{"compound": "platinum diselenide", "system": "2D sheet, parallel-stacked bilayer with Se directly above non-interfacial Se", "method": "HSE06", "calculated energy gap [eV]": 0.59}
{"compound": "Hf2N2IBr", "system": "sheet, two layers, parallel, I over Br", "method": "AM05", "calculated energy gap [eV]": 0.44}
{"compound": "IrPd", "space_group": "P4/mmm, no. 123", "system": "superlattice, 1/1 stacking", "method": "GGA-PBEsol", "calculated energy gap [eV]": 0.00}
{"compound": "Ti2AlBi", "space_group": "Pmma, no. 51", "method": "SCAN", "calculated energy gap [eV]": 0.00}
{"compound": "tin diselenide", "system": "2D sheet, 2L, parallel orientation, Se eclipsing Se", "method": "r²SCAN+D3(BJ)", "calculated energy gap [eV]": 1.04}
{"compound": "ordered PbSe0.5S0.5", "space_group": "P4/mmm, no. 123", "system": "superlattice, 3/3 stacking", "experiment": "PbSe0.5S0.5 (alloy, Fm-3m): band gap 0.33 eV (300 K)", "method": "PW91", "calculated energy gap [eV]": 0.48}
{"compound": "PtSSe", "system": "2D sheet, bilayer, 0° twist, Se atop S", "method": "HSE06", "calculated energy gap [eV]": 1.60}
{"compound": "HgAlGaS4", "space_group": "P2", "system": "2 + 2 superlattice", "method": "HSE06@PBE", "calculated energy gap [eV]": 2.96}
{"compound": "YLuO3", "space_group": "P3m1, no. 156", "system": "superlattice, 1/1 stacking", "method": "HSE06@PBE", "calculated energy gap [eV]": 5.95}
{"compound": "NbMo3", "space_group": "R-3m, no. 166", "method": "LDA", "calculated energy gap [eV]": 0.00}
{"compound": "delafossite ScAgO2", "experiment": "optical gap 3.8 eV (powder, diffuse reflectance)", "method": "r²SCAN", "calculated energy gap [eV]": 2.52}
{"compound": "ordered Li2InSb0.5As0.5", "space_group": "P4/mmm, no. 123", "system": "superlattice, 1/1 stacking", "method": "revPBE", "calculated energy gap [eV]": 0.00}
{"compound": "Cs2CdPbBr3Cl3", "space_group": "R-3m, no. 166", "system": "superlattice, 2/2 stacking", "method": "PBE0@PBE", "calculated energy gap [eV]": 3.59}
{"compound": "aluminum antimonide", "space_group": "F-43m, no. 216", "experiment": "band gap 1.65 eV (300 K)", "method": "GW (G0W0 from PBE)", "calculated energy gap [eV]": 1.71}
{"compound": "ordered ZrS0.5Se1.5", "space_group": "P3m1, no. 156", "method": "PBE+D3(BJ)", "calculated energy gap [eV]": 0.16}
{"compound": "YAuGe", "space_group": "P6_3mc, no. 186", "experiment": "band gap 0 eV (a metal, no gap)", "method": "r²SCAN+rVV10", "calculated energy gap [eV]": 0.00}
{"compound": "LiGaSeS", "space_group": "P2/c, no. 13", "system": "superlattice, 2/2 stacking", "method": "HSE06", "calculated energy gap [eV]": 1.81}
{"compound": "ordered SrZr0.5Ti0.5O3", "space_group": "P4/mmm, no. 123", "system": "superlattice, 1/1 stacking", "method": "B3LYP", "calculated energy gap [eV]": 3.56}
{"compound": "wurtzite aluminum phosphide", "space_group": "P6_3mc, no. 186", "experiment": "AlP (cubic, F-43m): band gap 2.4 eV (298 K)", "method": "LDA", "calculated energy gap [eV]": 1.88}
{"compound": "In2GaSe4", "system": "2D sheet, bilayer, 0° twist, Se atop In", "method": "LDA", "calculated energy gap [eV]": 0.00}
{"compound": "AlVSe4", "space_group": "P2/m, no. 10", "method": "LDA (VWN)", "calculated energy gap [eV]": 0.00}
{"compound": "HfCrN2", "space_group": "P-3m1, no. 164", "method": "r²SCAN", "calculated energy gap [eV]": 0.00}
{"compound": "Au3CuSb4", "space_group": "P2/m", "method": "GGA-PBEsol", "calculated energy gap [eV]": 0.00}
{"compound": "molybdenum disulfide", "system": "2D sheet, 2L, parallel orientation, S eclipsing S", "method": "vdW-DF-cx", "calculated energy gap [eV]": 1.59}
{"compound": "hafnium disulfide", "system": "2D sheet, 2L, θ = 180°, S atop Hf", "method": "GLLB-SC", "calculated energy gap [eV]": 2.23}
{"compound": "LaPd2Sb2", "space_group": "P4/nmm", "experiment": "band gap 0 eV (CaBe2Ge2 type, a metal, no gap)", "method": "r²SCAN", "calculated energy gap [eV]": 0.00}
{"compound": "strontium magnesium fluoride", "space_group": "P4/mmm, no. 123", "method": "WC", "calculated energy gap [eV]": 5.81}
{"compound": "cadmium iodide", "system": "2D sheet, parallel-stacked bilayer with I directly above non-interfacial I", "method": "HSE06@PBE", "calculated energy gap [eV]": 3.20}
{"compound": "ordered In0.5Ga0.5Te", "system": "2D sheet, bilayer, 180° twist, Te above a hollow site", "method": "HSE06@PBE", "calculated energy gap [eV]": 1.26}
{"compound": "HfSnCl8", "space_group": "P2, no. 3", "system": "superlattice, 1/1 stacking", "method": "PBE+D3(BJ)", "calculated energy gap [eV]": 2.43}
{"compound": "Cs2CdPbF6", "space_group": "Fm-3m, no. 225", "system": "superlattice, 1/1 stacking", "method": "SCAN", "calculated energy gap [eV]": 4.13}
{"compound": "In2Al2SbAs2P", "space_group": "Pmm2", "system": "1 + 1 superlattice", "method": "PBE0", "calculated energy gap [eV]": 1.77}